Q: What does r2SCAN meta-GGA give for tetragonal Ru-Cu-Ga compound RuCuGa [P4/nmm]?
A: The D_calc is 9.924 g cm⁻³, the mean distance to the closest neighbouring atom is 2.563 Å, the lattice constant a is 2.793 Å, the unit-cell edge length c is 10.06 Å and the avg. NN distance at the Ga site (14 neighbors) is 2.763 Å.

Q: What does DFT (PBEsol) give for cubic Ti-Ir-Ga compound TiIr2Ga [Fm-3m]?
A: The D_calc is 14.66 g cm⁻³, the mean distance to the closest neighbouring atom is 2.643 Å, the lattice constant a is 6.104 Å and the avg. NN distance at the Ti site (8 neighbors) is 2.643 Å.

Task: estimate the r2SCAN meta-GGA result for orthorhombic Nb-Co compound NbCo5 [Cmmm].
Answer: D_calc 9.169 g cm⁻³, mean distance to the closest neighbouring atom 2.458 Å, lattice constant a 3.561 Å, unit-cell parameter b 11.02 Å, unit-cell edge length c 3.577 Å and avg. NN distance at the Co site (12 neighbors) 2.541 Å

Task: estimate the r2SCAN meta-GGA result for tetragonal Sr2RuAgN (strontium ruthenium silver nitride) [P4/mmm].
Answer: D_calc 5.927 g cm⁻³, mean distance to the closest neighbouring atom 2.505 Å, lattice constant a 5.427 Å, unit-cell edge length c 3.787 Å and avg. NN distance at the Ru site (2 neighbors) 1.894 Å

Task: estimate the DFT (PBEsol) result for NbRhAg2 [P4/mmm].
Answer: D_calc 10.65 g cm⁻³, mean distance to the closest neighbouring atom 2.637 Å, lattice constant a 3.730 Å, unit-cell edge length c 4.615 Å and avg. NN distance at the Ag site (12 neighbors) 2.857 Å

Task: estimate the r2SCAN+D3(BJ) result for Hf3SnS8 [P-3m1].
Answer: D_calc 5.559 g cm⁻³, mean distance to the closest neighbouring atom 2.549 Å, lattice constant a 7.292 Å, unit-cell edge length c 5.908 Å, mean interatomic distance between hafnium and its 6 nearest neighbouring atoms 2.548 Å and mean interatomic distance between tin and its 6 nearest neighbouring atoms 2.567 Å

Q: What does r2SCAN meta-GGA give for cubic Cr3Si (chromium silicide) [Fm-3m] (uniaxial strain ∥ [001]: -1.6%) (remark: doubtful)?
A: The D_calc is 6.389 g cm⁻³, the mean distance to the closest neighbouring atom is 2.496 Å, the shortest center-to-vertex distance in the Si coordination polyhedron is 2.496 Å, the longest Si–neighbour distance in the first coordination sphere is 2.496 Å and the strain averaged over the two transverse directions is 0.418 %.
In experiments on unstrained Cr3Si (A15, Pm-3n), the density is 6.52 g/cm³ (pycnometric).

Q: What does HSE06 hybrid DFT give for tetragonal CuSc2AsS2 [I-4m2]?
A: The D_calc is 3.453 g cm⁻³, the mean distance to the closest neighbouring atom is 2.444 Å, the lattice constant a is 4.121 Å, the unit-cell edge length c is 16.56 Å and the avg. NN distance at the Sc site (4 neighbors) is 2.538 Å.

Q: What does r2SCAN meta-GGA give for Ni3In [Pm-3m]?
A: The D_calc is 9.547 g cm⁻³, the mean distance to the closest neighbouring atom is 2.615 Å, the lattice constant a is 3.699 Å and the avg. NN distance at the In site (12 neighbors) is 2.615 Å.
Measurements on Ni3In (Pm-3m) find a = 3.75 Å (powder).

Q: What does r2SCAN meta-GGA give for tetragonal Y-Zn-Al compound YZn3Al4 [P4/mmm]?
A: The D_calc is 4.559 g cm⁻³, the mean distance to the closest neighbouring atom is 2.574 Å, the lattice constant a is 4.220 Å, the unit-cell edge length c is 8.035 Å and the avg. NN distance at the Y site (16 neighbors) is 3.268 Å.

Q: What does r2SCAN meta-GGA give for orthorhombic HfTi2C2 (hafnium titanium carbide) [Immm]?
A: The D_calc is 7.523 g cm⁻³, the mean distance to the closest neighbouring atom is 2.151 Å and the mean interatomic distance between carbon and its 6 nearest neighbouring atoms is 2.183 Å.

Task: estimate the r2SCAN meta-GGA result for half-Heusler MgAuSn.
Answer: D_calc 8.449 g cm⁻³, mean distance to the closest neighbouring atom 2.789 Å, lattice constant a 6.441 Å and avg. NN distance at the Sn site (4 neighbors) 2.789 Å
Measurements on it find a = 6.41 Å (diffraction).

Q: What does r2SCAN meta-GGA give for BaSrPtCl [P21/m]?
A: The D_calc is 6.122 g cm⁻³, the mean distance to the closest neighbouring atom is 3.133 Å, the lattice constant a is 6.268 Å, the unit-cell parameter b is 4.522 Å, the unit-cell edge length c is 8.840 Å and the lattice parameter β (conventional cell) is 99.53 degrees.

Task: estimate the r2SCAN meta-GGA result for rhombohedral Ba2MgAl2O6 (barium magnesium aluminum oxide) [R-3m].
Answer: D_calc 4.606 g cm⁻³, mean distance to the closest neighbouring atom 1.920 Å, lattice constant a 5.777 Å, unit-cell edge length c 16.80 Å and mean interatomic distance between aluminum and its 3 nearest neighbouring atoms 1.689 Å

Task: estimate the DFT (PBEsol) result for orthorhombic ordered Ni2Ga0.5Al0.5Sn [Pmmm].
Answer: D_calc 8.668 g cm⁻³, mean distance to the closest neighbouring atom 2.599 Å, lattice constant a 3.111 Å, unit-cell parameter b 4.179 Å, unit-cell edge length c 8.384 Å and avg. NN distance at the Ni site (8 neighbors) 2.607 Å

Task: estimate the HSE06 hybrid DFT result for rhombohedral SrSnF6 (strontium tin fluoride) [R-3m].
Answer: D_calc 4.723 g cm⁻³, mean distance to the closest neighbouring atom 2.055 Å, lattice constant a 7.313 Å, unit-cell edge length c 7.295 Å and avg. NN distance at the Sn site (6 neighbors) 1.965 Å

Q: What does DFT (PBEsol) give for tetragonal ErCoSi (erbium cobalt silicide) [P4/nmm]?
A: The D_calc is 8.460 g cm⁻³, the mean distance to the closest neighbouring atom is 2.499 Å, the lattice constant a is 3.887 Å, the unit-cell edge length c is 6.605 Å and the avg. NN distance at the Er site (8 neighbors) is 2.896 Å.

Q: What does r2SCAN meta-GGA give for hexagonal KAgTe (potassium silver telluride) [P-6m2]?
A: The D_calc is 4.683 g cm⁻³, the mean distance to the closest neighbouring atom is 3.068 Å, the lattice constant a is 4.767 Å, the unit-cell edge length c is 4.947 Å and the avg. NN distance at the K site (12 neighbors) is 3.701 Å.

Q: What does r2SCAN meta-GGA give for tetragonal Ba-Sc-Ga compound BaScGa [P4/nmm]?
A: The D_calc is 4.514 g cm⁻³, the mean distance to the closest neighbouring atom is 3.033 Å, the lattice constant a is 4.952 Å, the unit-cell edge length c is 7.560 Å and the avg. NN distance at the Ga site (4 neighbors) is 2.834 Å.

Task: estimate the r2SCAN meta-GGA result for Ag2HgSiTe4 [Pmn21].
Answer: D_calc 6.276 g cm⁻³, mean distance to the closest neighbouring atom 2.626 Å, lattice constant a 8.821 Å, unit-cell parameter b 7.748 Å, unit-cell edge length c 7.392 Å and Te-site bond distance averaged over the first neighbor shell 2.536 Å

Q: What does r2SCAN meta-GGA give for L12 FePd3 (+1.5% (110) biaxial strain)?
A: The D_calc is 10.63 g cm⁻³, the mean distance to the closest neighbouring atom is 2.698 Å, the shortest center-to-vertex distance in the Pd coordination polyhedron is 2.698 Å, the longest Pd–neighbour distance in the first coordination sphere is 2.771 Å and the out-of-plane strain normal to (110) is -1.171 %.

Q: What does r2SCAN+rVV10 give for orthorhombic CuZnAs (copper zinc arsenide) [Cmcm]?
A: The D_calc is 6.973 g cm⁻³, the mean distance to the closest neighbouring atom is 2.540 Å, the lattice constant a is 2.802 Å, the unit-cell parameter b is 17.11 Å, the unit-cell edge length c is 4.050 Å and the avg. NN distance at the As site (6 neighbors) is 2.638 Å.

Q: What does DFT (PBEsol) give for YAu [Cmcm]?
A: The D_calc is 10.30 g cm⁻³, the mean distance to the closest neighbouring atom is 2.973 Å, the lattice constant a is 3.690 Å, the unit-cell parameter b is 10.85 Å, the unit-cell edge length c is 4.606 Å and the avg. NN distance at the Au site (2 neighbors) is 2.970 Å.

Task: estimate the r2SCAN meta-GGA result for trigonal RbTlHfF6 (rubidium thallium hafnium fluoride) [P312].
Answer: D_calc 5.029 g cm⁻³, mean distance to the closest neighbouring atom 2.186 Å, lattice constant a 6.555 Å and avg. NN distance at the Rb site (6 neighbors) 2.864 Å